DFT results

Compound  System  experiment  Functional  Remark  Result
calcite-type BGaO3  +3% (0001) biaxial strain  -  DFT-PBE  doubtful  harmonic mean of the directional hole effective masses 1.481 m₀; strain-induced change in total energy 21.32 meV atom⁻¹
rock-salt AsZr  +1.5% (001) biaxial strain  unstrained AsZr (P63/mmc): band gap 0 eV (metallic, no gap)  DFT-PBE  -  calculated energy band gap 0.00 eV